Simulation summary

We ran PET-OMat-S (machine-learned potential) on Be4ZnSe5 (R3m) and found that its elastic constant C44 is 39.62 GPa, its Poisson's ratio (Hill average) is 0.229, its longitudinal speed of sound in a polycrystal is 5.390 km/s, its transverse speed of sound in a polycrystal is 3.196 km/s and its elastic Debye temperature is 397.9 K.
We ran PET-OMAD-S (machine-learned potential) on Ca2Zn2Sb2O (P6_3/mmc) and found that its lowest optical phonon at the zone centre (negative if imaginary) is 38.64 cm⁻¹.
When stannite copper cadmium tin selenide (I-42m) (uniaxially strained by +1.5% along [001]) is calculated with HSEsol, the theoretical band gap is 0.67 eV. Measurements on unstrained Cu2CdSnSe4 (I-42m) find a band gap of 0.96 eV.
When SrGeF6 (strontium hexafluorogermanate) (Fm-3m) is calculated with DFT (LDA) (remark: doubtful: it includes the strain energy of another functional's geometry), the energy of formation is -3.27 eV/atom.
We ran PBE0 on NaIrTe2 (P6_3/mmc) (+1.5% isotropic strain within the (0001) plane) (remark: without LO-TO splitting) and found that its top optical phonon is 183 cm-1.
We ran PET-OMat-S (machine-learned potential) on AgCuIn2Te4 (I-42m) (+2% biaxial strain in the (001) plane) (remark: without LO-TO splitting) and found that its top optical phonon is 158 cm-1.
When Hf2V3Co (R-3m) is calculated with HSEsol, the bulk modulus is 192 GPa.
We ran DFT (r2SCAN) on ZrIr2Pt (P4/mmm) and found that its resistivity times mean free path, ρλ (in the basal plane) is 10.30 10⁻¹⁶ Ω m² and its resistivity times mean free path, ρλ (along c) is 12.88 10⁻¹⁶ Ω m².
When MnFe2Zn4 (R-3m) is calculated with DFT-PBEsol, the density of states within about 0.2 eV of the Fermi level is 0.738 states/eV per atom, the spin polarisation near the Fermi level is -26.58 %, the elastic constant C11 is 258.7 GPa, the elastic constant C12 is 117.1 GPa, the elastic constant C13 is 56.68 GPa and the elastic constant C33 is 238.8 GPa.
We ran r²SCAN+D3(BJ) on CaAgTeCl (R-3m) and found that its energy of formation is -1.53 eV/atom.
We ran DFT (r2SCAN) on Cu5Al3 (Cmmm) and found that its volume is 12.5 Å³/atom.
When Sc6CoNi3Zn2 (I4mm) (+1.6% biaxial strain in the (001) plane) is calculated with DFT-PBEsol (remark: without LO-TO splitting), the top optical phonon is 277 cm-1.
When CsCaCO3F (P-6m2) (with the lattice vectors of CsPbCO3F) is calculated with EV93, the mean electronic relative permittivity is 2.424, the long-wavelength refractive index (mean over directions) is 1.557 and the birefringence (extraordinary less ordinary index) is -0.116.
When TiSi2C3 (Pmm2) is calculated with HSE03, the theoretical band gap is 1.84 eV.
When HfPd6Zn (P4/mmm) (+1.5% isotropic strain within the (001) plane) is calculated with hybrid DFT (HSE06), the density of states within about 0.2 eV of the Fermi level is 0.472 states/eV per atom, the energy relative to the unstrained cell is 3.223 meV/atom and the mean in-plane stress, positive in tension is 2.341 GPa.
We ran SevenNet-l3i5 (machine-learned potential) on MgNb2O5 (Cmcm) and found that its lowest optical phonon at the zone centre (negative if imaginary) is 86.55 cm⁻¹.
When ScInAlN3 (P-3m1) is calculated with DFT-PBEsol, the hole mass (harmonic mean over directions) is 0.617 m_e, the shear modulus (Hill average) is 136.3 GPa, the Young's modulus (Hill average) is 337.1 GPa, the elastic constant C11 is 407.6 GPa and the elastic constant C12 is 130.0 GPa.
We ran DFT (r2SCAN) on Ba2Zn2OSe2F2 (I4/mmm) and found that its lattice constant a is 4.201 Å, its lattice constant c is 19.66 Å, its density is 5.910 g/cm³ and its mean distance to the nearest neighbour is 2.479 Å.
We ran DFT-PBEsol on TiCu3 (P4/mmm) and found that its density of states within about 0.2 eV of the Fermi level is 0.720 states/eV per atom and its mean Fermi velocity is 4.183 10⁵ m/s.
When TaTi3C2N2 (P4/mmm) is calculated with DFT-PBEsol (remark: without LO-TO splitting), the top optical phonon is 690 cm-1.
We ran DFT-PBEsol on V5Mo3 (Pmm2) and found that its volume is 13.8 Å³/atom.
When Sr2NH (strontium nitride hydride) (P-3m1) (with the lattice vectors of Ba2NH) is calculated with HISS+SOC, the theoretical smallest direct gap is 3.020 eV.
We ran MACE-MPA-0 (machine-learned potential) on CaLaPd (I4mm) and found that its energy of formation is -0.49 eV/atom.
We ran DFT-PBEsol on Mo3Pd (Pm-3n) and found that its Poisson's ratio (Hill average) is 0.352, its longitudinal speed of sound in a polycrystal is 5.981 km/s, its transverse speed of sound in a polycrystal is 2.860 km/s and its elastic Debye temperature is 387.4 K.